At the GFN1-xTB (tight binding) level, Nb8Fe in #69 (under 4 GPa) shows a cell volume per atom of 17.2 Å³/atom.

According to PET-MAD-S 1.6 (machine-learned potential), InS in Fm-3m (at 1.5 GPa) has a cell volume per atom of 21.8 Å³/atom. When InS (Pnnm) at ambient pressure is measured, the volume is 23.29 Å³/atom (diffraction).

According to CHGNet 0.3.0 (machine-learned potential), U2TlSe6 in #71 ((001)-plane biaxial strain: +3.6%) (remark: doubtful: it relaxed to a cell whose proportions differ from the given one's by over 8%) has a cell volume per atom of 28.0 Å³/atom. Experiment gives unstrained U2TlSe6 (Immm) a volume of 26.97 Å³/atom (100 K, diffraction).

At the DFT (LDA) level, SnSe (stannous selenide) in #216 shows a cell volume per atom of 35.7 Å³/atom. In the lab, SnSe (Fm-3m) shows a volume of 27.27 Å³/atom (diffraction).

At the DFT-PBEsol level, SnSb2O6 in C2/c (-2.4% biaxial strain in the (001) plane) shows a cell volume per atom of 12.5 Å³/atom.

According to DFT-PBEsol, CuAg3Si2Se6 in #1 (under 2 GPa) has a cell volume per atom of 21.8 Å³/atom.

According to DFT-PBEsol, Hf8V in #139 has a cell volume per atom of 20.4 Å³/atom.

At the DFT-PBEsol level, Ca4Ir2Rh2AlGa in C2 shows a cell volume per atom of 19.9 Å³/atom.

At the PET-OMat-S+D3(BJ) (machine-learned potential) level, C14H18Au2Cl4N2 in #12 shows a cell volume per atom of 11.2 Å³/atom. When it is measured, the volume is 11.88 Å³/atom (298 K, diffraction).

At the DFT-PBEsol level, Hg2SnSiAs4 in #5 shows a cell volume per atom of 26.0 Å³/atom.

According to DFT (LDA), Ag2NiAl4 in #166 has a cell volume per atom of 15.3 Å³/atom.

According to DFT-PBEsol, Mg2B3 in C2/m (remark: doubtful: the cell's symmetry or starting geometry may have kept it from a lower structure) has a cell volume per atom of 13.2 Å³/atom.

At the PET-OMAD-S (machine-learned potential) level, Ga8Bi4As3Sb in #156 shows a cell volume per atom of 27.8 Å³/atom.

At the DFT-PBEsol level, AgPtAu6 in I4/mmm shows a cell volume per atom of 16.9 Å³/atom.

At the PET-OMat-S (machine-learned potential) level, La2Fe2O3S2 in #139 (uniaxial strain ∥ [110]: -2.4%) shows a cell volume per atom of 16.8 Å³/atom.

At the DFT-PBEsol level, Y4AuZn in #123 ((001)-plane biaxial strain: -1.2%) shows a cell volume per atom of 25.1 Å³/atom.

According to MEAM (force field), L12 TiPt3 in #221 (uniaxial strain ∥ [110]: -1%) has a cell volume per atom of 15.3 Å³/atom. Measurements on unstrained TiPt3 (Pm-3m) find a volume of 14.80 Å³/atom (diffraction).

According to r2SCAN+D3(BJ), Ni2In-type CaH2 in P63/mmc (started as P63/mmc) has a cell volume per atom of 10.9 Å³/atom. In the lab, CaH2 (Pnma) shows a volume of 11.98 Å³/atom (diffraction).

At the DFT-r2SCAN level, NiPtCu6 in #129 shows a cell volume per atom of 11.9 Å³/atom.

At the rSCAN level, CdIn2O4 (cadmium indium oxide) in #111 shows a cell volume per atom of 17.5 Å³/atom. In the lab, CdIn2O4 (Fd-3m) shows a volume of 13.75 Å³/atom (diffraction).

At the PET-OMat-S (machine-learned potential) level, Sb4Te3 in #166 shows a cell volume per atom of 33.7 Å³/atom.

At the DFT-r2SCAN level, Mn3Al2Ge in #65 shows a cell volume per atom of 13.3 Å³/atom.

According to MACE-MPA-0 (machine-learned potential), NbGeC2 in P3m1 (+2% biaxial strain in the (0001) plane) has a cell volume per atom of 13.5 Å³/atom.

At the DFT-PBEsol level, BeCu2SiTeSe3 in #1 shows a cell volume per atom of 20.6 Å³/atom.

According to PET-OMAD-S (machine-learned potential), Ga3B2As5 in #44 has a cell volume per atom of 18.6 Å³/atom.

At the DFT-r2SCAN level, In3Ga2P5 in #166 shows a cell volume per atom of 19.1 Å³/atom.

At the vdW-DF-cx level, SrRhIrGe2 in #119 ((110)-plane biaxial strain: +1.5%) shows a cell volume per atom of 19.3 Å³/atom.

According to rev-vdW-DF2, Pt5PdTe12 in C2/m has a cell volume per atom of 26.0 Å³/atom.

According to PET-OMat-S (machine-learned potential), Pt9AuSn2 in #123 ((001)-plane biaxial strain: +1%) has a cell volume per atom of 16.6 Å³/atom.

At the MACE-MPA-0 (machine-learned potential) level, YFeGe in #129 (remark: doubtful: it relaxed to a cell whose proportions differ from the given one's by over 8%) shows a cell volume per atom of 18.4 Å³/atom.

According to PET-MAD-S 1.6+D3(BJ) (machine-learned potential), ZrSnS2Se2 in #156 ((0001)-plane biaxial strain: +1.2%) has a cell volume per atom of 24.7 Å³/atom.

At the PET-OMat-S (machine-learned potential) level, CSi5 in #21 ((010)-plane biaxial strain: +4.5%) shows a cell volume per atom of 17.3 Å³/atom.